Simulation summary

Task: estimate the PBEsol result for monoclinic Ag2AlGaGeO6 [No. 5].
Answer: V/N 12 Å³ per atom

Q: What does HSE06 give for tetragonal intermetallic Ni5Au2Sn [No. 139]?
A: The V/N is 13 Å³ per atom.

Q: What does SCAN give for tetragonal mercury tin selenide (HgSn2Se3) [No. 139]?
A: The V/N is 26 Å³ per atom.

Task: estimate the r2SCAN result for monoclinic intermetallic MnPtPdNi [No. 10].
Answer: V/N 14 Å³ per atom

Task: estimate the PBEsol result for rhombohedral GeInTe2 [No. 166].
Answer: V/N 27 Å³ per atom

Task: estimate the PET-OMat-S (machine-learned potential) result for tetragonal AsSbU [No. 129].
Answer: V/N 24 Å³ per atom
Experiment gives it a volume of 24.32 Å³/atom (diffraction).

Task: estimate the PBEsol result for tetragonal intermetallic Sc2HfZr3Zn6 [No. 107] (+2% biaxial strain parallel to (001)).
Answer: V/N 18 Å³ per atom

Task: estimate the r2SCAN+rVV10 result for trigonal ordered Sn0.375Si0.625C [No. 156] (at 1.5 GPa).
Answer: V/N 13 Å³ per atom

Task: estimate the PBEsol result for cubic intermetallic NbRu2Zn [No. 225].
Answer: V/N 14 Å³ per atom

Q: What does PBEsol+D3(BJ) give for monoclinic copper indium chloride (CuInCl4) [No. 12]?
A: The V/N is 21 Å³ per atom.

Q: What does PBEsol give for Hf4TiV [Amm2]?
A: The V/N is 19 Å³ per atom.

Q: What does r2SCAN give for tetragonal AsBNbO [No. 129]?
A: The V/N is 13 Å³ per atom.